Computed values

Task: estimate the optB86b-vdW result for beta-MnO2 (P42/mnm) (at 5 GPa).
Answer: maximum atom-resolved spin moment 2.688 μB
Experiment gives MnO2 (rutile, P42/mnm) at ambient pressure an ordered moment of 2.34 μB (for Mn, neutron scattering).

Task: estimate the WC result for NaFeO₂ (R3̄m) (AFM, alternating (101̄1) planes).
Answer: maximum atom-resolved spin moment 1.036 μB
When NaFeO2 (β, Pna21) is measured, the ordered moment is 4.2 μB (for Fe, 290 K).

Q: What does LDA give for Mn₂P₂S₃Se₃ (R3)?
A: The maximum atom-resolved spin moment is 4.027 μB.
Experimentally, MnPS1.5Se1.5 (alloy, layered rhombohedral, MnPSe3 type, R-3) has an ordered moment of 4.37 μB (for Mn, 15 K, neutron magnetic PDF).

Task: estimate the GGA-PBE result for NdRh₂As₂ (P4/nmm).
Answer: maximum atom-resolved spin moment 3.062 μB